Crystal & Space group & System & observed & Method & Remark & Result \\
\hline
Nb$_{3}$Si$_{2}$ & #127 & (1 0 1) face, 7.7 Å film & - & PBEsol & - & surface energy σ 2.7 J/m^2 \\
Au6Ag2Ge & Cmmm & neutral Ag-on-Au antisite (next to 2 Ag, 7 Au and 2 Ge), 27-atom cell, from the pure elements & - & PET-OMAD-S (machine-learned potential) & - & E$_{form}$ 0.0 eV \\
Fe$_{4}$Co$_{3}$Ni$_{9}$ & #166 & - & - & EAM (force field) & - & bulk modulus 160 GPa \\
Nb$_{3}$VTe$_{8}$ & #166 & two-dimensional (2D) nanosheet, 3 layers & - & rVV10 & not the ground state & E$_{vac}$ − E$_{F}$ 4.8 eV \\
Ca$_{4}$N$_{2}$ClI & #166 & - & - & PET-OMAD-S (machine-learned potential) & - & bulk modulus 57 GPa \\
CsScS2 & R-3m & neutral Sc interstitial, 28-atom cell, from the pure elements & - & PET-OMat-S (machine-learned potential) & - & E$_{form}$ 1.7 eV \\
yttrium(III) selenide (Y$_{2}$Se$_{3}$) & #167 & - & Y2Se3 (Fddd): density = 5.13 g/cm³ & HSE06 & - & length of lattice vector a 7.169 Å; lattice constant c 19.34 Å; density 4.800 g/cc; mean nearest-neighbour (NN) spacing 2.829 Å; minimum distance between any two atoms 2.829 Å \\
double perovskite Ca$_{2}$NiWO$_{6}$ & - & (0 1 0) face, 11.0 Å film & - & PBEsol & - & magnetic moment per atom 0.2 μB per atom \\
NiGaSn & #216 & neutral tin self-interstitial, 24-atom cell, from the pure elements & - & r2SCAN+rVV10 & - & E$_{form}$ 3.2 eV \\
BaPb3 & R-3m & (0001) surface, 22.9 Å film & - & LDA & - & near-Fermi-level density of states (DOS, window half-width ≈ 0.2 eV) 0.484 states/eV per atom \\
NbMoSi & #189 & - & - & r2SCAN & - & volume 15 Å³/atom \\
BaSrBi4S12 & C2/m & - & - & HSE12 & doubtful & harmonic average of the effective mass of holes over crystal directions 1.320 m0 \\
CuBS2 & I-42d & - & band gap = 3.61 eV (powder, UV-Vis diffuse reflectance) & LDA & - & computed largest gap near E$_{F}$ 1.637 eV; computed E$_{LUMO}$ − E$_{HOMO}$ 1.637 eV \\
TiCu$_{6}$GeSe$_{8}$ & #119 & tellurium-on-selenium substitution (next to 3 Cu and 1 Ti), 1 in 16 & - & PET-OMAD-S (machine-learned potential) & - & substitution energy E$_{sub}$ 0.5 eV \\
Y$_{2}$AuCuSi$_{2}$ & #187 & (11$\bar{2}$0) face, 4.2 Å film & - & SOGGA & doubtful: it includes the strain energy of another functional's geometry & surface energy σ 1.6 J/m^2 \\
Li$_{2}$SnPb$_{3}$Cl$_{10}$ & #1 & - & - & PBEsol & - & average distance between Pb and its 6 nearest neighbours 2.870 Å \\
Mg4CuGa & C2/c & (001) surface, 9.5 Å film & - & LDA & - & near-Fermi-level density of states (DOS, window half-width ≈ 0.2 eV) 0.415 states/eV per atom \\
Zr$_{4}$CoAg & #124 & niobium-on-zirconium substitution, 1 in 16 & - & r2SCAN+SOC & - & substitution energy E$_{sub}$ 0.4 eV \\
AuSbTe$_{2}$ & #65 & neutral gold self-interstitial, 32-atom cell, from the pure elements & - & AM05 & doubtful: it includes the strain energy of another functional's geometry & E$_{form}$ 0.8 eV \\
Sc$_{2}$Rh$_{3}$Ga & #164 & - & - & PET-OMat-S (machine-learned potential) & - & modulus of rigidity (Hill average) 65.59 GPa; Hill-averaged Young's modulus 171.3 GPa; elastic constant C$_{11}$ 235.5 GPa; elastic constant C$_{12}$ 103.6 GPa; elastic constant C$_{13}$ 101.2 GPa; elastic constant C$_{33}$ 239.5 GPa \\
pentaniobium trisilicide (Nb$_{5}$Si$_{3}$) & #69 & - & - & HSE06 & - & near-Fermi-level density of states (DOS, window half-width ≈ 0.4 eV) 0.320 states/eV per atom \\
pilsenite (Bi$_{4}$Te$_{3}$) & - & cadmium-on-bismuth substitution (3-fold site), 1 in 16 & - & LDA & - & computed E$_{LUMO}$ − E$_{HOMO}$ 0.000 eV \\
Al6As5Sb & Pm & neutral As vacancy (site 2 of 5), 24-atom cell & - & AM05 & doubtful & net μ$_{spin}$ per cell 0.047 μ_B; maximum atom-resolved spin moment 0.003 μ_B \\
delafossite YCuO2 & R-3m & Rh substituting for Cu, 25% Rh & - & r2SCAN+D3(BJ)-ATM & - & net μ$_{spin}$ per cell 2 μ_B \\